Formula  Space group  Theory  Result  observed
NbBO4  I41/amd, No. 141  HSE06 hybrid DFT  computed direct band gap 4.32 eV  -
beta-vanadia  -  G₀W₀@r²SCAN  lowest direct QP gap from one-shot GW starting from r2SCAN 3.13 eV; difference between the direct and fundamental band gaps (G0W0 from r2SCAN) 0.28 eV  V2O5 (Pmmn): smallest direct gap 2.3 eV (powder, diffuse reflectance)
yellow-phase CsSnI3  Pnma  r²SCAN+rVV10  ΔHf -1.07 eV atom⁻¹  -
CsCuI4  Cm  r²SCAN+rVV10  atomic volume 42.2 Å^3/atom  -
otavite (CdCO3)  R-3c  r2SCAN meta-GGA  ΔHf -1.51 eV atom⁻¹  formation enthalpy -750.6 kJ/mol (otavite, 298 K)
LiZrPdTl intermetallic  F-43m, No. 216  r²SCAN+rVV10  static dielectric constant ε0 28.0  -
NbFeP (niobium iron phosphide)  Pnma, No. 62  DFT (PBEsol)  ΔHf -1.02 eV atom⁻¹  -
La3IrPt2Sn3 intermetallic  P-62m, No. 189  isotropic Eliashberg theory in PBEsol  Tc (isotropic Migdal–Eliashberg) 0.0 K  -